DFT results

Q: What does HSE06 hybrid DFT give for Bi2Se2Te [Immm]?
A: The theoretical band gap is 0.88 eV.
In the lab, Bi2Se2Te (alloy, R-3m) shows a band gap of 0.25 eV (ARPES at 10-80 K).

Task: estimate the DFT (PBEsol) result for MgSc2N [P63/mmc].
Answer: theoretical band gap 0.00 eV

Task: estimate the HSE06 hybrid DFT result for Cs2GeCl5Br [I4mm] (+0.8% uniaxial strain along [110]).
Answer: theoretical band gap 3.23 eV

Q: What does HSE06 hybrid DFT give for Ba4AlGa3O10 [Fmm2]?
A: The theoretical band gap is 2.47 eV.

Task: estimate the DFT (PBEsol) result for MgTa2S6 [C2/m].
Answer: theoretical band gap 1.46 eV

Q: What does HSE06 hybrid DFT give for 1T-HfSe2 (+5.4% shear strain between [1-100] and [11-20])?
A: The theoretical band gap is 0.89 eV.
When unstrained HfSe2 (1T octahedral layered, P-3m1) is measured, the band gap is 1.13 eV.

Task: estimate the r2SCAN meta-GGA result for BaCdB2O5 [C2].
Answer: theoretical band gap 3.38 eV

Task: estimate the HSEsol result for Al3B2P3As2 [R3m] (+1.5% biaxial strain in the (0001) plane, other dimensions held).
Answer: theoretical band gap 1.21 eV

Task: estimate the evGW0@PBEsol result for HfZr3N4Se2 [Cm].
Answer: theoretical band gap 1.09 eV

Task: estimate the HSE12s+SOC result for Ba3LaC4 [I4/mmm].
Answer: theoretical band gap 0.00 eV

Q: What does PBEsol+SOC give for MnCo4Ga3 [R-3m] (-3.6% biaxial strain in the (0001) plane)?
A: The theoretical band gap is 0.00 eV.

Q: What does LDA (VWN) give for FePt [P4/nmm]?
A: The theoretical band gap is 0.00 eV.
When FePt (P4/mmm) is measured, the band gap is 0 eV (metallic, no gap).

Task: estimate the HSE06 hybrid DFT result for TiZr2Al [I4/mmm] (on the lattice of ScZr2Al).
Answer: theoretical band gap 0.00 eV

Q: What does DFT (PBEsol) give for HfIrRhIn [I-4m2]?
A: The theoretical band gap is 0.00 eV.

Task: estimate the LC-ωPBE result for GeSi13 [R3m].
Answer: theoretical band gap 5.24 eV

Task: estimate the HSE06 hybrid DFT result for Rh2PtGa [P4/mmm].
Answer: theoretical band gap 0.00 eV

Task: estimate the GW (G0W0@r2SCAN) result for Cs2Li4PSb [Pmm2].
Answer: theoretical band gap 1.73 eV

Task: estimate the HSE06 hybrid DFT result for orthorhombic perovskite BiInO3 [Pna21] (+1.5% biaxial strain in the (010) plane).
Answer: theoretical band gap 4.24 eV

Q: What does HSE06 hybrid DFT give for LaInSe2 [R-3m] (on the lattice of YInSe2)?
A: The theoretical band gap is 0.51 eV.

Q: What does M05 give for 1T-HfS2 [P-3m1] (+1.2% uniaxial strain along [1-100])?
A: The theoretical band gap is 2.78 eV.
As measured, unstrained HfS2 (CdI2-type layered hexagonal, P-3m1) has a band gap of 2.01 eV (single crystal, 300 K, optical absorption).

Task: estimate the HSE06 hybrid DFT result for ReAlGe [P4/nmm].
Answer: theoretical band gap 0.83 eV

Task: estimate the HSE03 result for Sr2ZnAl3 [Cm].
Answer: theoretical band gap 0.00 eV

Q: What does DFT-LDA give for roquesite (CuInS2) (remark: doubtful: the gap is so narrow that the bands may be crossed or inverted)?
A: The theoretical band gap is 0.05 eV.
In experiments on it, the band gap is 1.53 eV (bulk).

Q: What does LAK give for CdAt2 [I-42d]?
A: The theoretical band gap is 1.81 eV.

Q: What does MVS give for LaZnSi [P63/mmc]?
A: The theoretical band gap is 0.00 eV.

Task: estimate the HSE06 hybrid DFT result for PdNiF6 [R-3] (+0.75% shear strain between [0001] and [11-20]).
Answer: theoretical band gap 3.56 eV

Q: What does HSE12s give for ordered Ga0.5Al0.5Sb [R3m] (at 2 GPa)?
A: The theoretical band gap is 1.19 eV.

Q: What does DFT-LDA give for Ti6PtAu [Pm-3]?
A: The theoretical band gap is 0.00 eV.

Task: estimate the B3PW91 result for B2PAs [P-4m2].
Answer: theoretical band gap 2.34 eV

Q: What does r2SCAN0 give for GaBNP [Pmc21]?
A: The theoretical band gap is 2.24 eV.

Q: What does r2SCAN meta-GGA give for ordered AlP0.5Sb0.5 [R3m]?
A: The theoretical band gap is 0.71 eV.

Q: What does r2SCAN meta-GGA give for Ta3Cr [P4/mmm] (-1% biaxial strain in the (100) plane)?
A: The theoretical band gap is 0.00 eV.